* dhcp Ag, at 2.5 GPa: DFT-PBEsol volume 16 Å³ per atom [experiment: Ag (P63/mmc) at ambient pressure: volume = 18.04 Å³/atom (diffraction)]
* fluorite-type CoSi2 (space group Fm-3m), at 10 GPa: MACE-MPA-0 (machine-learned potential) volume 12 Å³ per atom [experiment: CoSi2 (Fm-3m) at ambient pressure: volume = 12.87 Å³/atom (diffraction)]
* γ-AlTi (space group P4/mmm, tetragonal), at 5 GPa: MACE-MPA-0 (machine-learned potential) volume 16 Å³ per atom
* B1 FK, at 5 GPa: DFT-PBE volume 18 Å³ per atom [experiment: FK (Fm-3m) at ambient pressure: volume = 19.11 Å³/atom (diffraction)]
* C2HfZr (space group P4/mmm, tetragonal): DFT-PBEsol volume 12 Å³ per atom
* AgCl2K (space group P4/mmm, tetragonal): PBE+D4 volume 26 Å³ per atom
* zinc-blende InP (space group F-43m), -2.4% uniaxial strain along [110]: GFN1-xTB (tight binding) volume 26 Å³ per atom [experiment: unstrained InP (F-43m): volume = 25.41 Å³/atom (diffraction)]
* zinc-blende SZn: PET-MAD-S 1.6 (machine-learned potential) volume 20 Å³ per atom [experiment: volume = 20.51 Å³/atom (diffraction)]